First-principles data

InAl4Sb5 (I-4) by LAK -> formation energy from the elements -0.3 eV atom⁻¹
Co3Cr (Pm-3m) by HSE06 hybrid DFT -> average volume per atom 13 Å³/atom
GaMg3 (I4/mmm) by DFT (PBEsol) (remark: without LO-TO splitting) -> ω_max(Γ) 269 cm⁻¹
strontium metasilicate (Pm-3m), at a pressure of 10 GPa by AFQMC -> average volume per atom 9 Å³/atom; vs measured: SrSiO3 (C2/c) at ambient pressure: volume = 14.87 Å³/atom (293 K, diffraction)